{"formula": "Cu2HgSnSe3Te", "sg": "Cm", "case": "-1% biaxial strain in the (010) plane", "xc": "r2SCAN", "remark": "without LO-TO splitting", "highest phonon wavenumber at q = 0 (without LO–TO splitting) [cm-1]": 224}
{"formula": "KRbNa2ZrTe4", "sg": "P2", "xc": "r2SCAN", "remark": "without LO-TO splitting", "highest phonon wavenumber at q = 0 (without LO–TO splitting) [cm-1]": 244}
{"formula": "ordered W0.375Mo0.625", "sg": "P-4m2", "xc": "EAM (force field)", "remark": "without LO-TO splitting", "highest phonon wavenumber at q = 0 (without LO–TO splitting) [cm-1]": 274}
{"formula": "ferroelectric LiNbO3", "xc": "HSE06", "remark": "without LO-TO splitting", "highest phonon wavenumber at q = 0 (without LO–TO splitting) [cm-1]": 915, "experimental value": "LiNbO3 (R-3): highest zone-centre phonon = 738 cm⁻¹ (powder, Raman scattering)"}